First-principles data

Cs2GeSb2 (Ibam)
functional: HSE06
computed band gap: 1.1 eV

Tl4V2O7 (P-3m1), (10-10) surface
functional: r2SCAN
surface energy: 0.3 J/m2

Sr2Ca3V3O13 (P1)
functional: r2SCAN+rVV10
depth of the self-trapped hole's level: 2.41 eV
hole self-trapping energy: 1.31 eV

La₁₃Ga₁₂(001) (No. 71)
functional: r2SCAN+rVV10
surface energy: 0.4 J/m2

Ta₃C₂Sb₂ (No. 166)
functional: r2SCAN
net moment: 0.0 μB/atom

La₅CoS₄(310) (No. 87)
functional: RPBE
adsorption energy of N by RPBE: -1.47 eV

Mn₂Ga₉ (No. 14)
functional: r2SCAN
density: 6.58 g/cm³
energy above competing phases: 103 meV/atom
cohesive energy: 2.93 eV/atom
states at Fermi level: 0.32 per eV per atom

ThPd₈ (No. 139)
functional: r2SCAN
energy of formation: -0.5 eV/atom

RbSnGeSiP₃ (No. 62)
functional: r2SCAN+rVV10
density: 3.67 g/cm³
energy above competing phases: -11 meV/atom
cohesive energy: 3.74 eV/atom

BaY2Te4 (Pnma), (100) surface
functional: r2SCAN+rVV10
ionization energy: 4.5 eV

AlCrO₃ (No. 15)
functional: HSE06
energy of formation: -2.7 eV/atom

Sr2PtTiO6 (P21/c), Na on Sr's site
functional: the study of a defect (r2SCAN, against HSE06's band edges, with one trapped carrier's self-interaction removed)
defect's formation energy in mid-gap, under the growth that favours it: 0.88 eV

vanadium pentoxide (V₂O₅) (No. 12)
functional: r2SCAN+D4
volume: 12 Å³/atom
observed: V2O5 (Pmmn): volume 12.65 Å³/atom (diffraction)

Heusler LiNi₂Ge
functional: r2SCAN
volume: 11 Å³/atom

Cs₄AsSe₄ (No. 2)
functional: r2SCAN+rVV10
volume: 39 Å³/atom

KTlAl₂As₄S₁₀ (No. 1), substitutional Ge on the As site (GeAs)
functional: the study of a defect (r2SCAN, against HSE06's band edges, with one trapped carrier's self-interaction removed)
dopant's formation energy in mid-gap: 1.04 eV

YCu4P2 (P42/mnm)
functional: r2SCAN
density: 6.85 g/cm³
energy above competing phases: -7 meV/atom
cohesive energy: 4.39 eV/atom
states at Fermi level: 0.23 per eV per atom

ZnBeTe₂(210) (No. 33)
functional: r2SCAN+rVV10
surface energy: 0.5 J/m2

NaNiVO4 (P4122)
functional: a learned potential, on slabs that it relaxed and DFT didn't
mean surface energy of the equilibrium shape, from slabs that a learned potential relaxed and DFT didn't: 1.04 J/m²
share of the equilibrium shape on its main form of face, from slabs that a learned potential relaxed and DFT didn't: 25 %
flatness of the equilibrium shape, from slabs that a learned potential relaxed and DFT didn't: 1
elongation of the equilibrium shape, from slabs that a learned potential relaxed and DFT didn't: 1.09
sphericity of the equilibrium shape, from slabs that a learned potential relaxed and DFT didn't: 0.96

Na₂YRu₄P₄ (No. 139)
functional: r2SCAN
volume: 17 Å³/atom

platinum cobaltate delafossite
functional: r2SCAN+U
energy of formation: -1.0 eV/atom

CuAlBr4 (Pna21), Se on Br's site
functional: r2SCAN+rVV10
room-temperature width of the acceptor's emission band: 0.34 eV

Mg₂₅SnSe₂₇ (No. 107), Li interstitial (Liᵢ)
functional: r2SCAN+rVV10
remark: may include the filling of a band
binding energy of one added Li atom: 2.39 eV
voltage for one added Li atom: 2.39 V

indium phosphate (InPO₄) (No. 62)
functional: r2SCAN
shear modulus: 55 GPa
Young's modulus: 141 GPa